{"formula": "α-manganese telluride", "xc": "PET-OMat-S (machine-learned potential)", "remark": "not the ground state", "cell volume per atom [Å^3/atom]": 23.3, "lab value": "volume = 25.70 Å³/atom (300 K, diffraction)"}
{"formula": "double perovskite AlH6LiNa2", "case": "substitutional lead impurity at the lithium site, sublattice concentration 1/4", "xc": "LDA (VWN)", "remark": "doubtful", "total spin moment m_s of the cell [Bohr magnetons]": 0.166, "maximum atom-resolved spin moment [Bohr magnetons]": 0.014}
{"formula": "PdAu", "sg": "R-3m", "case": "Pt substituting for Au, under -0.5% of biaxial strain in the (0001) plane ({111} on the underlying cubic axes), 1 in 16", "xc": "LDA (VWN)", "remark": "doubtful", "D(E) averaged from about 0.4 eV below to about 0.4 eV above E_F [states/eV per atom]": 0.733}
{"formula": "iridium (110) surface", "case": "4.1 Å thick", "xc": "r2SCAN+rVV10", "remark": "doubtful: it includes the strain energy of another functional's geometry", "E_surf [J m-2]": 3.41}
{"formula": "B2FeNi (100) surface", "sg": "Pmn21", "case": "9.2 Å thick", "xc": "LDA", "remark": "doubtful", "D(E) averaged from about 0.2 eV below to about 0.2 eV above E_F [states/eV per atom]": 0.483}
{"formula": "BiInSe3", "sg": "R3m", "case": "sheet, 3 layers", "xc": "LDA", "harmonic average of the effective mass of holes over crystal directions [m_0]": 0.507}
{"formula": "hcp Ag", "sg": "P63/mmc", "case": "(0001) surface, 4.7 Å film", "xc": "MS2", "remark": "doubtful: the k-mesh, or the interpolation on it, may be too coarse", "WF [eV]": 4.71, "lab value": "Ag (Fm-3m): work function = 4.26 eV (flagged relatively uncertain, photoemission)"}
{"formula": "Sn2SSe3", "sg": "Pm", "case": "sheet, 3 layers", "xc": "HSE06", "remark": "doubtful", "ionization potential [eV]": 6.60}
{"formula": "aluminum tantalate", "sg": "Pbcn", "xc": "PBEsol", "E_form [eV atom⁻¹]": -3.00}
{"formula": "Mo2Nb2W (0001) surface", "sg": "R-3m", "case": "13.8 Å thick", "xc": "r2SCAN", "WF [eV]": 3.82}
{"formula": "CdS2Sn", "sg": "R3m", "xc": "r2SCAN+D3(BJ)", "E_form [eV atom⁻¹]": -0.45}
{"formula": "ordered AlAs0.75Sb0.25", "sg": "Amm2", "xc": "PBE+D3(BJ)", "remark": "doubtful", "orientationally averaged electronic relative permittivity ε_r,∞": 10.51}
{"formula": "HfZr3C2Si2", "sg": "Pm", "xc": "MACE-MPA-0 (machine-learned potential)", "remark": "doubtful: the cell and its end members may not have kept one structure", "energy of mixing ΔE_mix (reference states: Zr2CSi and Hf2CSi, both in space group Pmc21) [meV/atom]": -2.896}
{"formula": "titanium disulfide", "sg": "P-3m1", "case": "ultrathin sheet, layer number N = 1", "xc": "PBE", "remark": "doubtful", "D(E) averaged from about 0.2 eV below to about 0.2 eV above E_F [states/eV per atom]": 0.153}
{"formula": "rutile-type zirconia (001) surface", "case": "8.1 Å thick", "xc": "LDA", "remark": "doubtful: it includes the strain energy of another functional's geometry", "E_surf [J m-2]": 2.16, "lab value": "ZrO2 (monoclinic, P21/c): mean surface energy = 2.9 J/m² (surface enthalpy, hydrated surface, averaged over facets, calorimetry on nanoparticles)"}
{"formula": "Ge2PbC3", "sg": "P3m1", "case": "neutral Cu interstitial, 24-atom cell", "xc": "PBEsol", "D(E) averaged from about 0.4 eV below to about 0.4 eV above E_F [states/eV per atom]": 0.223}
{"formula": "Ga2InSb3 (010) surface", "sg": "Imm2", "case": "20.2 Å thick", "xc": "PBE", "ionization potential [eV]": 4.46}
{"formula": "SiC", "case": "sheet", "xc": "PBE", "conduction band minimum below the vacuum level [eV]": 2.51}
{"formula": "InNTiZr", "sg": "P-6m2", "xc": "PBE", "second-order elastic constant C33 [GPa]": 229.1, "second-order elastic constant C44 [GPa]": 86.26}
{"formula": "ordered Ga0.5Al0.5Te", "case": "ultrathin sheet", "xc": "PBE", "average in-plane Young's modulus of the sheet [N/m]": 54.72}
{"formula": "C3GeSi4", "sg": "Pm", "case": "substitutional boron impurity at the silicon site (next to 4 C), sublattice concentration 1/16", "xc": "r2SCAN", "substitution energy E_sub [eV]": 1.21}
{"formula": "gallium phosphide (110) surface", "case": "3.9 Å thick", "xc": "PBE", "E_surf [J m-2]": 0.57, "lab value": "surface energy = 0.94 J/m² ((110) face, fracture energy, fracture experiments)"}
{"formula": "SSe2Zn3 (10-10) surface", "sg": "P63mc", "case": "3.4 Å thick", "xc": "HSEsol", "theoretical minimum direct energy gap [eV]": 3.331}
{"formula": "As2In3Sb (100) surface", "sg": "I-4m2", "case": "8.9 Å thick", "xc": "PBE", "remark": "doubtful: it includes the strain energy of another functional's geometry", "E_surf [J m-2]": 0.37}